SrCaLaBiO6 (space group Pc) | DFT-r2SCAN | volume: 14.9 Å³/atom
Ba6SrZr(BO3)6 (space group R-3) | DFT-r2SCAN | volume: 14.6 Å³/atom
Sr3Sn2O7 (space group I4/mmm) | DFT-r2SCAN | volume: 14.2 Å³/atom; vs experimental value: Sr3Sn2O7 (Cmcm): volume = 14.12 Å³/atom (diffraction)
GdPdP (space group P6_3/mmc) | DFT-r2SCAN | volume: 19.2 Å³/atom
Ba(XeF2)5(AsF6)2 (space group Fmmm) | DFT-r2SCAN | volume: 18.4 Å³/atom
α-NaAlO2 (space group R-3m) | DFT-r2SCAN | volume: 9.4 Å³/atom
RbMnP (space group P4/nmm) | r²SCAN+rVV10 | volume: 24.1 Å³/atom
LaMnO3 (space group Pnma) | r²SCAN+U | volume: 12.1 Å³/atom; vs experimental value: volume = 12.14 Å³/atom (diffraction)
mariinskite (BeCr2O4) | r²SCAN+U | volume: 9.1 Å³/atom
Y2Se3 (space group Fddd) | r²SCAN+rVV10 | volume: 28.6 Å³/atom
CdGa4Sb4S (space group R3m) | r²SCAN+rVV10 | volume: 27.8 Å³/atom
ludwigite-type Ni2GaO2(BO3) | r²SCAN+U | volume: 9.3 Å³/atom; vs experimental value: volume = 9.27 Å³/atom (diffraction)